DFT (PBEsol) run on Cu2Cd2N (P4/mmm), at 6 GPa finished: mean density of states in a window of roughly ±0.2 eV centred on EF = 0.352 states/eV per atom
PET-OMat-S (machine-learned potential) run on ZrTiSi4 (No. 22), biaxially strained by -1.6% in the (010) plane finished: energy difference ΔE with respect to the unstrained lattice = 8.920 meV per atom, average in-plane normal stress (+ tensile, − compressive) = -5.993 GPa
PBE+D3(BJ) run on WMoS3Se (No. 8), under biaxial strain of +1.5% in the (100) plane, other dimensions fixed finished: electron effective mass = 0.59 m_0
HSE06@PBE run on InGaO3 (No. 155) finished: theoretical band gap Eg = 3.22 eV; vs experiment: InGaO3 (β-Ga2O3 type, C2/m): band gap = 3.3 eV (approximate)
DFT (PBEsol) run on ZrFe4Al8 (I4/mmm), spins ferromagnetic finished: heat of formation = -0.45 eV per atom
DFT (PBE) run on TiS2, sheet (remark: without LO-TO splitting) finished: ω_max(Γ) = 372 cm-1
PBE+U run on Gd2AgGa2Al5 (P4mm) finished: volume per atom = 20.3 A^3/atom
DFT (r2SCAN) run on YC6 (No. 221) finished: mean density of states in a window of roughly ±0.2 eV centred on EF = 0.295 states/eV per atom
DFT (PBEsol) run on zinc blende CdSe, biaxially strained by +2% in the (001) plane finished: electron effective mass = 0.04 m_0; vs experiment: CdSe (F-43m): electron mass = 0.119 m_e (film, doped, 10.5 nm, 4.2 K, cyclotron resonance)
DFT-LDA run on WNb2 (No. 164) finished: mean density of states in a window of roughly ±0.2 eV centred on EF = 0.938 states/eV per atom
DFT (PBE) run on Ge2Bi2Te5 (No. 8), under biaxial strain of +2% in the (100) plane, other dimensions fixed (remark: doubtful: the gap is so narrow that the bands may be inverted) finished: electron effective mass = 0.15 m_0
DFT (PBE) run on HfMo2N3 (P-3m1) finished: heat of formation = -0.66 eV per atom
DFT (PBEsol) run on V4C3Si (No. 194) finished: bulk modulus K = 258 GPa
PET-MAD-S 1.6+D3(BJ) (machine-learned potential) run on NaLiTaNbO6 (No. 146), biaxially strained by +1.2% in the (0001) plane finished: volume per atom = 11.4 A^3/atom
PET-OMat-S (machine-learned potential) run on YLu2ScO6 (R3), +1% biaxial strain in the (11-20) plane finished: energy difference ΔE with respect to the unstrained lattice = 2.053 meV per atom, average in-plane normal stress (+ tensile, − compressive) = 2.304 GPa
HSE03 run on InTe, two-dimensional (2D) nanosheet, biaxial in-plane strain ε = +2% finished: VBM depth below vacuum = 5.65 eV